{"compound": "AsNa2O6Ta", "space_group": "R-3, #148", "method": "PBE", "second-order elastic constant C44 [GPa]": 77.60}
{"compound": "Al3CoCu", "space_group": "P3m1, #156", "method": "EAM (force field)", "second-order elastic constant C44 [GPa]": 21.26}
{"compound": "CoPdNi", "space_group": "P3m1", "method": "PET-OMat-S (machine-learned potential)", "second-order elastic constant C44 [GPa]": 69.62}
{"compound": "ordered Cd0.5Zn0.5Te0.25Se0.75", "space_group": "R3m, #160", "method": "PET-OMAD-S (machine-learned potential)", "second-order elastic constant C44 [GPa]": 16.36, "maximum zone-centre vibrational frequency of the computational cell [cm⁻¹]": 226.5, "Poisson's ratio νH in the Hill approximation": 0.340, "longitudinal wave speed cL in a polycrystal [km s⁻¹]": 3.713, "transverse elastic wave velocity in the polycrystal [km s⁻¹]": 1.830, "ΘD (elastic) [K]": 204.9}
{"compound": "MoN2Ti", "space_group": "P-6m2, #187", "method": "PET-OMAD-S (machine-learned potential)", "second-order elastic constant C44 [GPa]": 179.4}
{"compound": "AsCd2I", "space_group": "P3m1, #156", "method": "LDA", "remark": "doubtful", "second-order elastic constant C44 [GPa]": 2.99, "Poisson's ratio νH in the Hill approximation": 0.404}
{"compound": "ordered Sn0.75Ge0.25Te0.75Se0.25", "space_group": "R3m, #160", "method": "PET-OMat-S (machine-learned potential)", "second-order elastic constant C44 [GPa]": 24.15, "maximum zone-centre vibrational frequency of the computational cell [cm⁻¹]": 132.8, "mixing enthalpy with respect to R3m Sn3GeTe4 and R3m Sn3GeSe4 [meV atom⁻¹]": 4.851, "Poisson's ratio νH in the Hill approximation": 0.271, "longitudinal wave speed cL in a polycrystal [km s⁻¹]": 2.865, "transverse elastic wave velocity in the polycrystal [km s⁻¹]": 1.605}
{"compound": "AlBiGaSb", "space_group": "R3m, #160", "method": "PBE", "remark": "doubtful", "second-order elastic constant C44 [GPa]": 20.76, "Poisson's ratio νH in the Hill approximation": 0.266, "longitudinal wave speed cL in a polycrystal [km s⁻¹]": 3.585, "transverse elastic wave velocity in the polycrystal [km s⁻¹]": 2.024, "ΘD (elastic) [K]": 211.7}
{"compound": "InGaO3", "space_group": "R32", "method": "PBE", "second-order elastic constant C44 [GPa]": 59.96, "Poisson's ratio νH in the Hill approximation": 0.324, "longitudinal wave speed cL in a polycrystal [km s⁻¹]": 6.287, "transverse elastic wave velocity in the polycrystal [km s⁻¹]": 3.212, "ΘD (elastic) [K]": 473.2}
{"compound": "CoFeNi", "space_group": "I4mm, #107", "method": "EAM (force field)", "second-order elastic constant C44 [GPa]": 109.0, "Poisson's ratio νH in the Hill approximation": 0.338, "longitudinal wave speed cL in a polycrystal [km s⁻¹]": 5.181, "transverse elastic wave velocity in the polycrystal [km s⁻¹]": 2.563, "ΘD (elastic) [K]": 382.8, "experimental value": "CoFeNi (alloy, Fm-3m): Poisson's ratio = 0.34 (isotropic average from single-crystal sound velocities)"}
{"compound": "O8Rb3Ta", "space_group": "I-42m, #121", "method": "r²SCAN", "second-order elastic constant C44 [GPa]": 10.92, "Poisson's ratio νH in the Hill approximation": 0.301, "longitudinal wave speed cL in a polycrystal [km s⁻¹]": 3.437, "transverse elastic wave velocity in the polycrystal [km s⁻¹]": 1.834, "ΘD (elastic) [K]": 238.5}
{"compound": "Sn2Si3Ge5", "space_group": "P3m1", "method": "SevenNet-0 (machine-learned potential)", "second-order elastic constant C44 [GPa]": 11.37, "maximum zone-centre vibrational frequency of the computational cell [cm⁻¹]": 331.3}